Calculated properties

| crystal | space group | system | method | result | experimental value |
|---|---|---|---|---|---|
| wurtzite SiGe | P63mc | - | GFN1-xTB (tight binding) | atomic volume 23 Å^3/atom | - |
| Rb2AgCrF6 | Fm-3m | -3% uniaxial strain along [110] | PBE | atomic volume 17 Å^3/atom | - |
| CoCl2 | - | sheet, +0.75% uniaxial strain along a shortest lattice vector | PW91 | net magnetic moment μ 1.0 μB/atom | - |
| niobium nitride | P-62m, no. 189 | - | PBE | atomic volume 11 Å^3/atom | NbN (Fm-3m): volume 10.50 Å³/atom (diffraction) |